DFT results

1. Bi2S3 in R-3c: MACE-MPA-0 (machine-learned potential) bulk modulus 37 GPa; vs experiment: Bi2S3 (Pnma): bulk modulus = 38.9 GPa (powder, pressure-volume equation of state)
2. CuAgPtNiAl₄ in Pmmm, #47: PET-OMat-S (machine-learned potential) bulk modulus 138 GPa
3. niobium vanadium germanide NbV₂Ge in Ama2, #40: r2SCAN bulk modulus 186 GPa
4. gallium telluride Ga₂Te₅ in C2/m, #12: MACE-MPA-0 (machine-learned potential) (remark: doubtful: it relaxed to a cell whose proportions differ from the given one's by over 8%) bulk modulus 29 GPa
5. Sr-Sc-Pt compound Sr₃ScPt₄ in P4/mmm, #123: r2SCAN bulk modulus 73 GPa
6. lead vanadium oxide PbVO₃ in P2₁/m, #11: MACE-MPA-0 (machine-learned potential) (remark: doubtful: it relaxed to a cell whose proportions differ from the given one's by over 8%) bulk modulus 37 GPa
7. rubidium magnesium copper telluride RbMgCuTe₂ in I4̄m2, #119: PBEsol bulk modulus 25 GPa
8. InSbSe₂ in C2/c, #15: MACE-MPA-0 (machine-learned potential) bulk modulus 46 GPa